* Sn$_{4}$PdRhCa$_{2}$ [Amm2], point defect Sn$_{\mathrm{Pd}}^{0}$, 32-atom simulation cell: HSE density of states within about 0.4 eV of the Fermi level 0.314 states/eV per atom
* Ta$_{3}$TiC$_{2}$Sn$_{2}$ [P3m1]: LDA density of states within about 0.4 eV of the Fermi level 0.487 states/eV per atom
* ScB$_{2}$C [Pmma], point defect N$_{\mathrm{C}}$, 1-in-8 replacement: r2SCAN+rVV10 density of states within about 0.4 eV of the Fermi level 0.229 states/eV per atom
* Al$_{2}$NP [P$\bar{4}$m2], point defect O$_{\mathrm{N}}$, 1-in-8 replacement: WC density of states within about 0.4 eV of the Fermi level 0.064 states/eV per atom
* Co [Fm-3m]: SCAN density of states within about 0.4 eV of the Fermi level 0.627 states/eV per atom, spin polarisation near the Fermi level -60.15 %, largest spin moment on one atom 1.849 μB; vs observed: Co (cubic close-packed (fcc), nanocrystalline, Fm-3m): ordered moment = 1.8 μB (film, 21.6 nm, for Co, 300 K, SQUID magnetometry)
* Al$_{3}$Ru$_{4}$B$_{2}$ [P4/mmm], point defect Al$_{\mathrm{B}}^{0}$, 36-atom simulation cell: r2SCAN+SOC density of states within about 0.4 eV of the Fermi level 0.268 states/eV per atom
* Mo$_{7}$V [R$\bar{3}$m], point defect Nb$_{\mathrm{V}}$, 1-in-4 replacement: HSE density of states within about 0.4 eV of the Fermi level 0.412 states/eV per atom
* CuBa$_{2}$GeSi$_{2}$ [Fmmm], point defect V$_{\mathrm{Si}}^{0}$, 24-atom simulation cell: HISS density of states within about 0.4 eV of the Fermi level 0.306 states/eV per atom